We ran PET-OMat-S (machine-learned potential) on V6IrAl in Pm-3 and found that its cell volume per atom is 14 Å3/atom.
We ran r2SCAN-L on CuNi₃Al₄ in Cmmm and found that its formation energy from the elements is -0.6 eV atom⁻¹.
When Hg2ZnSeTe2 in Imm2 (-3.6% uniaxial strain along [100], other dimensions held) is calculated with PET-OMAD-S (machine-learned potential) (remark: without LO-TO splitting), the ω_max(Γ) is 198 cm⁻¹.
We ran OFR2 on SnPt₃S₈ in C2/m and found that its calculated bandgap is 0.8 eV.
We ran Stillinger-Weber (force field) on ordered Cd₀.₂₅Zn₀.₇₅Te₀.₂₅S₀.₂₅Se₀.₅ in Amm2 and found that its transverse elastic wave velocity in the polycrystal is 2.437 km s⁻¹ and its Debye characteristic temperature from elastic data is 279.4 K.
We ran r2SCAN+rVV10 on ordered GaTe₀.₂₅S₀.₇₅ in P3m1 and found that its hole conductivity effective mass (directional harmonic mean) is 0.262 m_e.
We ran MEAM (force field) on MnCo₃ in Pm3̄m and found that its cell volume per atom is 11 Å3/atom.
We ran PBEsol on tetragonal iron hemiboride in I4/mcm (at p = 8 GPa) and found that its calculated bandgap is 0.0 eV. Experiment gives Fe2B (I4/mcm) at ambient pressure a band gap of 0 eV (a metal, no gap).
When Y4Se3STe2 in C2 is calculated with GLLB-SC, the electron effective mass is 0.41 m_e.
We ran mBEEF on Ni₂CuAl in I4/mmm ((001) plane strained biaxially by -0.5%) and found that its calculated bandgap is 0.0 eV.
We ran PBEsol on ZrGe₄SiN₈ in R3m and found that its isotropically averaged refractive index n(λ → ∞) is 2.783.
We ran optB86b-vdW on chalcopyrite copper aluminium diselenide ((100) plane strained biaxially by -1%) and found that its calculated Eg (direct) is 1.058 eV. In experiments on unstrained CuAlSe2 (I-42d), the band gap is 2.67 eV (295 K).
We ran PBEsol on ZrNiAuAl in P3̄m1 and found that its cell volume per atom is 16 Å3/atom.
When ordered W₀.₃₇₅Mo₀.₆₂₅ in P4/mmm is calculated with PBEsol+DMFT, the largest screened d-shell local moment in the paramagnetic phase is 0.052 Bohr magnetons, the maximum instantaneous local moment of a d shell is 1.732 Bohr magnetons and the quasiparticle mass enhancement 1/Z is 1.062.
When Tl₃VSe₄ in I4̄3m ((111) plane strained biaxially by +3%) is calculated with PET-OMAD-S (machine-learned potential), the energy relative to the unstrained structure is 1.874 meV/atom and the mean biaxial stress (tension positive) is 0.535 GPa.
We ran HSE06 on MnFeAuC in P2/m and found that its calculated bandgap is 0.0 eV.
When monoclinic strontium dicarbide is calculated with PBEsol, the polycrystalline shear modulus in the Voigt-Reuss-Hill approximation is 14.07 GPa, the VRH Young's modulus is 38.42 GPa, the polycrystalline Poisson's ratio ν (Hill average) is 0.365, the polycrystalline longitudinal sound velocity is 4.485 km s⁻¹ and the transverse elastic wave velocity in the polycrystal is 2.065 km s⁻¹.
We ran SCAN+rVV10 on MgLaAu₂Zn₂ in P3̄m1 and found that its cell volume per atom is 20 Å3/atom.
We ran PET-OMAD-S (machine-learned potential) on pyrite-type MgSe₂ and found that its cell volume per atom is 22 Å3/atom.
When NaClF in I4/mmm is calculated with HSE06, the calculated Eg (direct) is 3.857 eV.
When VO in P4/nmm is calculated with r2SCAN-L, the cell volume per atom is 9 Å3/atom. Experiment gives VO (Fm-3m) a volume of 8.57 Å³/atom (diffraction).
When Y₂Co₂RhPb in C2/m is calculated with PBEsol, the crystal density is 9.443 g/cm3, the mean NN distance is 2.743 angstrom, the a-axis length is 8.794 angstrom, the lattice constant b is 5.330 angstrom, the cell parameter along the c axis is 5.437 angstrom and the ∠(a, c) of the conventional cell is 123.3 °.
When LuO₃ in Cmcm ((001) plane strained biaxially by +2%) is calculated with PBEsol (remark: without LO-TO splitting), the ω_max(Γ) is 1165 cm⁻¹.
We ran r2SCAN on NaH₃N₃C₃O₃Cl in R3m ((0001) plane strained biaxially by -1.5%) and found that its cell volume per atom is 13 Å3/atom.
When LaAuO₂ in R3̄m is calculated with PBEsol, the lowest zone-center optical phonon frequency (negative if imaginary) is 82.85 cm⁻¹, the average high-frequency dielectric constant is 5.239, the isotropically averaged refractive index n(λ → ∞) is 2.289 and the ne − no is -0.032.
When tin monophosphide in R3m is calculated with rVV10, the lowest zone-center optical phonon frequency (negative if imaginary) is 42.38 cm⁻¹.
We ran r2SCAN on LiLaSn₂O₆ in R3 and found that its hole conductivity effective mass (directional harmonic mean) is 2.000 m_e.
We ran r2SCAN on Zr₃Co₄Ge₄ in Immm and found that its cell volume per atom is 15 Å3/atom.
When ordered ZnIn₀.₅Ga₁.₅O₄ in R3̄m is calculated with r2SCAN+D3(BJ)-ATM, the lowest zone-center optical phonon frequency (negative if imaginary) is 105.8 cm⁻¹, the average high-frequency dielectric constant is 3.955, the isotropically averaged refractive index n(λ → ∞) is 1.989 and the ne − no is 0.034.
We ran LDA on YScAgIn in F4̄3m (remark: doubtful: it includes the strain energy of another functional's geometry) and found that its formation energy from the elements is -0.4 eV atom⁻¹.
When In₂C₃N₆ in C2/m (uniaxial strain ∥ [100]: -1.5%) is calculated with PBEsol (remark: without LO-TO splitting), the ω_max(Γ) is 2102 cm⁻¹.
When Li₂InBS₄ in I4̄ is calculated with PET-OMat-S (machine-learned potential), the lowest zone-center optical phonon frequency (negative if imaginary) is 107.7 cm⁻¹.